Computed values

KTaO3 (R-3) by PET-OMat-S (machine-learned potential) → energy relative to the Pm-3m structure 15.99 meV/atom
1T-SnSe2, at 1 GPa by rVV10 → volume 26.3 Å³ per atom [measured: SnSe2 (P-3m1) at ambient pressure: volume = 25.73 Å³/atom (diffraction)]
ZnSc2HfO6 (R-3, no. 148) by GW (G0W0 from PBEsol) → calculated smallest direct gap 6.671 eV
LaHg3Al (I4mm, no. 107), +0.5% biaxial strain in the (001) plane by v2-sregTM → density of states within about 0.2 eV of the Fermi level 0.422 states/eV per atom
BaNiZn (P-6m2, no. 187) by r2SCAN → resistivity at 300 K 23.1 μΩ cm
Ca2AlC4 (I4/mmm, no. 139) by r2SCAN → energy of formation 1.26 eV per atom
BaLu2Se3 (P-3m1, no. 164) by HSE06 → volume 25.9 Å³ per atom
KGaSn (P6_3/mmc, no. 194) by LDA (remark: doubtful: the gap is so narrow that the bands may be crossed or inverted) → calculated band gap 0.04 eV
PbCdSn2Te4 (Pmmm, no. 47) by LDA → energy of formation -0.28 eV per atom
AgInSiSe4 (I-4) by PBEsol → elastic Debye temperature 213.8 K
Si3GeTe4I4 (P1), -2.25% biaxial strain in the (010) plane by r²SCAN+D3(BJ) → energy relative to the unstrained cell 3.438 meV/atom, mean in-plane stress, positive in tension -0.728 GPa
Pb2Ge3 (Imma, no. 74) by r2SCAN → density 6.998 g/cm³, mean distance to the nearest neighbour 2.614 Å, lattice constant a 4.271 Å, lattice constant b 4.396 Å, lattice constant c 31.97 Å, mean distance from the Pb site to its 4 nearest neighbours 2.794 Å
Al4AsSb3 (P-4m2, no. 115) by PBEsol (remark: doubtful) → static permittivity 13.4
CMo2 (P-3m1, no. 164), -0.75% biaxial strain in the (10-10) plane by r2SCAN → lattice constant c 4.612 Å, density 9.129 g/cm³, mean distance to the nearest neighbour 2.104 Å, shortest distance from Mo to its first shell of neighbours 2.104 Å, longest distance from Mo to its first shell of neighbours 2.114 Å, strain normal to the (10-10) plane 0.529 % [measured: unstrained CMo2 (CMo2 type, hexagonal, P-3m1): density = 9.06 g/cm³ (x-ray); unstrained CMo2 (CMo2 type, pseudohexagonal, P-3m1): a = 3.002, c = 4.729 Å]
Ga2Al3N5 (I4/mmm, no. 139), +3.6% shear strain between [110] and [001] by r2SCAN → lowest optical phonon at the zone centre (negative if imaginary) 146.1 cm⁻¹, mean lattice thermal conductivity at 300 K 23.32 W/(m K), lattice thermal conductivity across the c axis at 300 K 25.91 W/(m K), mean lattice thermal conductivity at 300 K with a single isotope of each element 23.47 W/(m K)
Pb2NH (P-3m1, no. 164) by PET-MAD-S 1.6 (machine-learned potential) → volume 17.5 Å³ per atom
MgAgGaSe3 (Cm, no. 8) by r2SCAN (remark: without LO-TO splitting) → top optical phonon 302 cm⁻¹
NiCu4 (I4/m, no. 87) by HSE06 (remark: without LO-TO splitting) → top optical phonon 230 cm⁻¹
Al2GaSbAs2 (P1, no. 1) by PBEsol → calculated band gap 0.76 eV
LiSmS2 (R-3m, no. 166), +2.25% shear strain between [0001] and [11-20] by PBEsol → calculated band gap 0.00 eV
AlBAsSb (R3m, no. 160) by rev-vdW-DF2 (remark: doubtful: the cell's symmetry or starting geometry may have kept it from a lower structure) → density of states within about 0.2 eV of the Fermi level 0.174 states/eV per atom, mean Fermi velocity 3.893 10⁵ m/s
Rb2Ra2O3 (C2/m) by vdW-DF2 → volume 29.1 Å³ per atom
rock-salt TlBr by CHGNet 0.3.0 (machine-learned potential) (remark: without LO-TO splitting) → top optical phonon 18 cm⁻¹ [measured: TlBr (Pm-3m): zone-centre TO phonon = 43 cm⁻¹ (infrared reflectivity oscillator fit)]
AgHgPO4 (Pc, no. 7) by r²SCAN+D3(BJ)-ATM (remark: doubtful) → hole mass (harmonic mean over directions) 3.144 m_e